DFT results

Crystal	Symmetry	Method	Remark	Average volume per atom [Å3/atom]	measured
Cu4O3	I41/amd	r2SCANh	-	11.8	volume = 12.09 Å³/atom (diffraction)
YbB6	No. 221	r2SCANh	-	10.0	-
Mg3Sb2	No. 164	DFT-HSE06	-	26.1	volume = 26.18 Å³/atom (diffraction)
Sc2Al	P63/mmc	DFT-PBEsol	-	20.7	-
tetragonal Fe2B	No. 140	r2SCAN+D3	-	9.0	volume = 9.24 Å³/atom (diffraction)
chalcopyrite ZnSnAs2	No. 122	DFT-r2SCAN	-	25.3	volume = 25.04 Å³/atom (diffraction)
Cs2Hg3I8	No. 8	revPBE+D3	it relaxed far from the starting structure	44.5	volume = 45.23 Å³/atom (294 K, diffraction)
melilite-type Sr2CdGe2OS6	-	B3LYP	-	25.5	-
clathrate-I Ba4Cu3Ge20	-	DFT-r2SCAN	-	22.6	volume = 22.53 Å³/atom (diffraction)
LiGdF4	I41/a	PBE0	-	12.5	-
L12 FePt3	Pm-3m	MS2	-	14.3	volume = 14.42 Å³/atom (diffraction)
anti-CdCl2-type Y2C	-	rVV10	-	23.1	volume = 22.71 Å³/atom (diffraction)
Re2O7	No. 19	DFT-PBE	it relaxed far from the starting structure	17.1	volume = 14.38 Å³/atom (diffraction)
Pd2ZrIn	No. 225	r2SCAN+D3	-	17.5	-
monoclinic KLuW2O8	-	HSEsol	-	12.6	volume = 12.78 Å³/atom (293 K, diffraction)
ottemannite Sn2S3	No. 62	AM05	-	23.9	volume = 23.28 Å³/atom (diffraction)
type-II clathrate Na3Si17	-	DFT-r2SCAN	-	19.9	-
rock-salt PbTe	Fm-3m	revPBE	-	36.4	volume = 29.18 Å³/atom (diffraction)
RbPb2Br5	No. 140	rev-vdW-DF2	-	32.0	volume = 32.05 Å³/atom (diffraction)
Tl2O	No. 166	r2SCANh	-	23.6	volume = 22.51 Å³/atom (diffraction)
Li(H2SeO3)(HSeO3)	No. 7	HSEsol	-	10.5	volume = 10.77 Å³/atom (diffraction)
Laves phase CsBi2	No. 227	revTPSS	-	37.6	-
smithsonite (ZnCO3)	No. 167	r2SCAN+rVV10	-	9.2	volume = 9.39 Å³/atom (diffraction)
β-brass (CuZn)	-	PBE0	-	12.9	volume = 12.77 Å³/atom (diffraction)
Li2ZnGe	No. 216	HSE06+D3	-	13.2	volume = 14.28 Å³/atom (diffraction)
LaV2Al20	No. 227	DFT-PBEsol	-	16.5	volume = 16.99 Å³/atom (293 K, diffraction)
MnP-type IrSi	-	revPBE+D3	-	13.7	volume = 13.99 Å³/atom (diffraction)
ilmenite NaBiO3	R-3	vdW-DF3-opt2	-	14.5	volume = 14.31 Å³/atom (diffraction)
YNiC2	No. 38	vdW-DF2	-	13.1	-
rocksalt RbCl	-	DFT-PBE	-	37.6	volume = 35.63 Å³/atom (diffraction)
antifluorite Mg2Ge	Fm-3m	DFT-HSE06	-	21.7	-
CsCuZrS3	No. 63	r2SCAN+D4	-	23.8	-